Simulation summary

vacancy-ordered double perovskite Rb2SnCl6 in Fm-3m, on the lattice of Cs2SnCl6 by PBEsol -> bulk elastic modulus 8 GPa
CdSe in P6₃/mmc by B1WC (remark: doubtful) -> calculated minimum direct band gap 1.280 eV; vs observed: CdSe (P63mc): band gap 1.74 eV (300 K)
kesterite SnZnCu₂S₄ by HSE06 -> average volume per atom 20 Å³/atom; vs observed: volume 20.02 Å³/atom (293 K, diffraction)
Ga₂TeS in P4/mmm, 1 GPa by r2SCAN -> average volume per atom 21 Å³/atom